Calculated properties

r2SCANh gives LiNbRuGe in F-43m a calculated smallest direct gap of 2.004 eV.
HSE06 hybrid DFT gives SrAgAs in Immm a calculated smallest direct gap of 0.647 eV, a shear modulus (Hill average) of 29.74 GPa, a Young's modulus (Hill average) of 74.26 GPa, an energy relative to the P-6m2 structure of 110.8 meV/atom, a Poisson's ratio (Hill average) of 0.249 and a longitudinal speed of sound in a polycrystal of 3.890 km/s.
DD-RSH-CAM gives NaBaPbNbO₆ in F-43m a calculated smallest direct gap of 4.103 eV.
M05-2X gives Sb2Te3 in P-3m1 (+3% uniaxial strain along [1-100], other dimensions held) a calculated smallest direct gap of 2.538 eV.
As measured, MgTe (F-43m) has a band gap of 3.6 eV. DFT-LDA gives MgTe in P-3m1 a calculated smallest direct gap of 1.919 eV.
DFT-LDA predicts that C₆F₈O₄ in P-1 (uniaxial strain ∥ [100]: +3%, transverse dimensions constant) has a calculated smallest direct gap of 3.095 eV.
HSE06 hybrid DFT gives CdZn4Se4Te in R3m (+2% biaxial strain in the (0001) plane, other dimensions held) a calculated smallest direct gap of 0.721 eV, an energy relative to the unstrained cell of 7.062 meV/atom and a mean in-plane stress, positive in tension of 2.384 GPa.
HSE06+D3(BJ) predicts that SbSe₂ in C2/m has a calculated smallest direct gap of 1.333 eV.
HSE06 hybrid DFT gives GeHfO₃ in R3m a calculated smallest direct gap of 4.798 eV, a shear modulus (Hill average) of 52.46 GPa, a Young's modulus (Hill average) of 139.2 GPa, an elastic constant C11 of 265.9 GPa, an elastic constant C12 of 144.8 GPa and an elastic constant C13 of 86.21 GPa.
RS-DDH gives SeOH₂ in Pca2₁ (at p = 1.5 GPa) a calculated smallest direct gap of 3.878 eV.
HSE06 hybrid DFT gives ZnCdTe₂ in P-4m2 ([110] axis strained uniaxially by +1.5%) a calculated smallest direct gap of 1.721 eV.
HSE06 hybrid DFT predicts that C4H7BrINTe2 in Cc (+2% uniaxial strain along [001], other dimensions held) (remark: doubtful: a control may not isolate what it is meant to, or may not be quite as described) has a calculated smallest direct gap of 2.808 eV and a hole mass (harmonic mean over directions) of 2.406 m_e.
PBE0 predicts that Ga3Al3P4N2 in P3m1 (-1.2% biaxial strain in the (11-20) plane) has a calculated smallest direct gap of 1.383 eV, an energy relative to the unstrained cell of 3.840 meV/atom and a mean in-plane stress, positive in tension of -2.920 GPa.
HSE06 hybrid DFT gives AgC₂N₃ in Pnma ((001) plane strained biaxially by -1.5%) a calculated smallest direct gap of 4.987 eV.
mTASK predicts that K₂BaSnI₆ in R3 (at p = 4 GPa) has a calculated smallest direct gap of 3.969 eV.
HSE06 hybrid DFT gives Pb2Cd2SSe3 in R3m a calculated smallest direct gap of 1.832 eV.